Calculated properties

- D022 Pd3Nb, +5.4% shear strain between [110] and [001]: GGA-PBEsol density of electronic states g(E) within roughly 0.2 eV on either side of the Fermi level 0.463 states/eV per atom, mean Fermi speed 4.580 10⁵ m/s, strain energy per atom 16.73 meV/atom, shear stress component 6.643 GPa
- In2Al2NP3 (space group Pmm2), -1.5% uniaxial strain along [010]: GGA-PBEsol lowest q = 0 optical phonon frequency ν_opt (minus sign if imaginary) 64.31 1/cm
- InCsBr3 (space group Imm2): r²SCAN static relative permittivity 5.1
- IrY (space group P63/mmc): MACE-MPA-0 (machine-learned potential) Hill shear modulus 38.40 GPa, Hill Young's modulus E_H 103.1 GPa, elastic stiffness coefficient c11 141.8 GPa, elastic stiffness coefficient c12 69.36 GPa, elastic stiffness coefficient c13 98.30 GPa, elastic stiffness coefficient c33 210.0 GPa
- CsRbNiO2 (space group Cmcm): BEEF-vdW enthalpy of formation -1.22 eV atom⁻¹
- Bi3Sb3WO12 (space group R3): r²SCAN+D3(BJ) hole effective mass m_h* harmonically averaged over directions 1.192 m0, maximum zone-centre vibrational frequency of the computational cell 847.8 1/cm, alloy formation enthalpy from the R-3 parent compounds Bi6WO12 and Sb6WO12 8.356 meV/atom
- HgPb3STe3 (space group Amm2): r²SCAN (remark: doubtful) m_e* 0.24 m0
- CaMgPd2Si2 (space group P-3m1): HSE06 theoretical E_gap 0.00 eV
- IrCdNaH6 (space group F-43m), at 2.5 GPa: HSE06 theoretical E_gap 4.55 eV
- InGaAlP3 (space group C2221): GGA-PBEsol m_e* 0.36 m0
- Ga2Cs2As2O (space group C2/m): r²SCAN enthalpy of formation -0.99 eV atom⁻¹
- BiBaRb (space group P63/mmc): HSEsol theoretical E_gap 0.47 eV
- Au2InSb (space group R-3m): BEEF-vdW atomic volume 24.6 Å3/atom
- Mg3STe2 (space group P-3m1), +2% biaxial strain in the (10-10) plane, other dimensions held: GGA-PBEsol (remark: without LO-TO splitting) highest-frequency Γ mode without LO–TO splitting 291 1/cm
- AgRhCa (space group Imma): rev-vdW-DF2 density of electronic states g(E) within roughly 0.2 eV on either side of the Fermi level 0.740 states/eV per atom
- MnBaAs (space group P4/nmm): HSE06+D3(BJ) (remark: doubtful: it relaxed to a cell whose proportions differ from the given one's by over 8%) density of electronic states g(E) within roughly 0.2 eV on either side of the Fermi level 0.145 states/eV per atom, spin polarization around the Fermi energy -83.37 %, largest on-site spin moment 4.350 μ_B
- hcp Mg, -1.2% uniaxial strain along [11-20]: r²SCAN+D3(BJ) atomic volume 21.7 Å3/atom [experiment: unstrained Mg (P63/mmc): volume = 23.79 Å³/atom (diffraction)]
- AlTa2C MAX phase, -1% biaxial strain in the (11-20) plane: HSE06 atomic volume 14.0 Å3/atom
- YAuTe2 (space group R3m): LDA density of electronic states g(E) within roughly 0.2 eV on either side of the Fermi level 0.620 states/eV per atom, mean Fermi speed 2.108 10⁵ m/s
- Y2Se3 (space group R-3c): SOGGA elastic stiffness coefficient c13 51.35 GPa, elastic stiffness coefficient c33 84.88 GPa, elastic stiffness coefficient c44 24.62 GPa, VRH Poisson's ratio 0.367, polycrystalline longitudinal sound velocity 4.261 km s⁻¹, shear sound speed (polycrystalline) 1.950 km s⁻¹
- BiCd2Ag3O6 (space group C2/m), -2% biaxial strain in the (010) plane: r²SCAN lowest q = 0 optical phonon frequency ν_opt (minus sign if imaginary) 35.22 1/cm
- GaAsO4 (space group I-4), on the lattice of AlAsO4: mBJ theoretical E_gap 6.56 eV
- AlTe (space group Fm-3m), +0.75% uniaxial strain along [001]: GGA-PBEsol lowest q = 0 optical phonon frequency ν_opt (minus sign if imaginary) 134.1 1/cm
- SrLaIr2P2 (space group P-3m1): RPA@r²SCAN enthalpy of formation -0.97 eV atom⁻¹